Experimentally, TiO2 (C2/m) has a density of 3.73 g/cm³ (TiO2(B), monoclinic). Experimentally, TiO2 (anatase, I41/amd) has a smallest direct gap of 3.98 eV (experiment quoted from earlier work). Within r2SCANh, TiO2(B) in C2/m is found to have a theoretical least direct gap of 4.32 eV, a density of 3.75 g/cm³ and an energy above competing phases of -153 meV/atom.
Ba3MoN3 in #176 was studied in DFT-HSE06 (remark: without scattering by electrons; metallic, and in good metals electrons carry most of the heat; the lattice part leaves out scattering by electrons, so may be too high), where its lattice thermal conductivity along a at 300 K by the Boltzmann equation in HSE06 equals 1.46 W/(m K), its lattice thermal conductivity along b at 300 K by the Boltzmann equation in HSE06 equals 1.46 W/(m K), its lattice thermal conductivity along c at 300 K by the Boltzmann equation in HSE06 equals 3.29 W/(m K), its mean lattice thermal conductivity with one isotope of each element at 300 K by the Boltzmann equation in HSE06 equals 2.08 W/(m K) and its lattice thermal conductivity in its best direction at 300 K by the Boltzmann equation in HSE06 equals 3.29 W/(m K).
LaNi2GeSb in #129 was studied in r2SCAN+rVV10, where its density equals 8.09 g/cm³, its energy above competing phases equals 112 meV/atom, its cohesive energy equals 4.85 eV/atom and its states at Fermi level equals 0.68 per eV per atom.
ordered Mg0.8Hg0.2S(010) surface in #36 was studied in DFT-r2SCAN, where its surface energy equals 0.53 J/m2.
As measured, CsErCdTe3 (Cmcm) has a volume of 36.59 Å³/atom (293 K, diffraction). CsErCdTe3 in #63 was studied in r2SCAN+rVV10, where its volume equals 36.6 Å³/atom.
SmAlH6 in R-3m was studied in derived from HSE06+D3, and from the Bethe-Salpeter equation (on r2SCAN's bands, from G0W0's gap), with any spin-orbit correction, where its photon energy of the first bright exciton, with its try's spin-orbit shift equals 4.37 eV.
Within r2SCAN+rVV10, La3CoZn in C2/m is found to have a bulk modulus of 42 GPa.
Mn5Fe5Ga2 in #12 was studied in DFT-r2SCAN, where its largest atomic moment equals 3.80 μB, its magnetisation equals 1.66 T, its size of the spin polarisation at Fermi level equals 42 % and its lead of parallel spins over the best other order equals -32 meV per magnetic atom.
TaMo in #65 was studied in DFT-r2SCAN, where its density equals 13.77 g/cm³, its energy above competing phases equals 94 meV/atom, its cohesive energy equals 6.90 eV/atom and its states at Fermi level equals 0.70 per eV per atom.
Within DFT-r2SCAN, Ta2Pd3Se8 in #55 is found to have a bulk modulus of 25 GPa.
Na5WO4N(110) surface in #36 was studied in r2SCAN+rVV10, where its surface energy equals 0.82 J/m2.
V7(PO4)6 in P-1 was studied in DFT-r2SCAN, where its shear modulus equals 59 GPa and its Young's modulus equals 151 GPa.
Within r2SCAN+rVV10, Ag2MoO4 in Fd-3m is found to have a bulk modulus of 92 GPa.
α2-trititanium aluminide was studied in DFT-r2SCAN, where its ratio of the second-greatest to the greatest of the three principal plasma energies equals 0.54, its share of sunlight that a flat surface absorbs equals 41 %, its transmittance of daylight through a film 10 nm thick equals 19 %, its plasmonic quality −ε1/ε2 at 633 nm equals 0.00, its reflectance at 633 nm equals 55 % and its contrast of the reflectance between polarisations at 633 nm equals 1 points.
Within Meep, on r2SCAN+rVV10 with the gap of HSE06, Ag25Bi3O18 in P-3 is found to have a wire-grid extinction ratio at 248 nm of 36.0 dB and a wire-grid transmittance at 248 nm of 44 %.
Lu(SeO3)F in P-1 was studied in Meep, on r2SCAN with the gap of HSE06, where its wire-grid extinction ratio at 193 nm equals 9.7 dB and its wire-grid transmittance at 193 nm equals 56 %.